| Compound | Space group | Case | Theory | Remark | Result | measured |
|---|---|---|---|---|---|---|
| Cu2InBSe4 | I-4, tetragonal | - | SevenNet-l3i5+D3(BJ) (machine-learned potential) | - | ΔHf -0.23 eV/atom | - |
| RuAsSe | P21/c, monoclinic | - | HSE | - | calculated VBM–CBM gap 1.32 eV | - |
| CsLi2BiBr6 | R-3 | -1% biaxial strain in the (10-10) plane | r²SCAN | - | unit-cell parameter c 26.04 angstrom; density 3.765 g/cm³; avg. NN distance rNN 2.830 angstrom; shortest bond length from Br to its first coordination sphere 2.718 angstrom; distance from Br to its farthest first-shell neighbor 2.869 angstrom; strain perpendicular to the (10-10) plane 0.615 % | - |
| Ca4Mg | I4/m, tetragonal | - | TM | - | N(E) within ~0.2 eV of EF 1.160 states/eV per atom | - |
| Pt5Ge | P-1, triclinic | - | HSE | - | N(E) within ~0.4 eV of EF 0.571 states/eV per atom | - |
| ZrVW | P4/nmm, tetragonal | - | GGA-PBEsol | - | calculated VBM–CBM gap 0.00 eV | - |
| Cu2Pt3 | P-3m1, trigonal | - | rMS-RPBEl | - | calculated VBM–CBM gap 0.00 eV | - |
| CaTaN2 | R-3m | - | r²SCAN | - | N(E) within ~0.2 eV of EF 0.319 states/eV per atom; Fermi-surface average of vF 5.950 10⁵ m/s; direction-averaged Drude plasma frequency 5.350 eV; intraband plasma energy for polarisation parallel to the basal plane 5.924 eV; ħω_p,c 3.959 eV; (ρλ)_avg over directions 11.53 10⁻¹⁶ Ω m² | - |
| YZrTaO6 | P42nm, tetragonal | on the lattice of ScZrTaO6 | r²SCAN | - | lowest optical phonon frequency at Γ (imaginary shown as negative) -65.99 cm-1; average electronic part of the relative permittivity 4.528; zero-frequency electronic refractive index (directional average) 2.128; double refraction (ne − no) 0.081 | - |
| KBiSe2 | R3m, rhombohedral | at 6 GPa | LDA | - | calculated smallest valence-to-conduction band gap at the same k-point 1.262 eV | KBiSe2 (alloy, Fm-3m) at ambient pressure: band gap 0.84 eV (diffuse reflectance) |
| Ca2CdP2 | P3m1, trigonal | - | HSE | - | calculated VBM–CBM gap 1.43 eV | Ca2CdP2 (Cmc21): optical gap 1.98 eV (at an unstated temperature, by optical measurements) |
| 2H-BaNiO3 | P63/mmc | +3% biaxial strain in the (0001) plane, other dimensions held | GGA-PBEsol | without LO-TO splitting | ω_max(Γ) 625 cm-1 | - |
| Mn2CoGa | F-43m, cubic | +2.4% biaxial strain in the (001) plane | LDA | doubtful | volume 11.1 Å^3/atom | - |
| SrIrGe2 | R-3m, rhombohedral | +2.25% biaxial strain in the (0001) plane | PET-OMAD-S (machine-learned potential) | - | volume 21.3 Å^3/atom | - |
| BaMgSiSn2 | I-4m2 | - | HSE | - | volume 28.6 Å^3/atom | - |
| ZrCoPtZn | F-43m, cubic | on the lattice of ZrCoNiZn | HSE | without LO-TO splitting | ω_max(Γ) 269 cm-1 | - |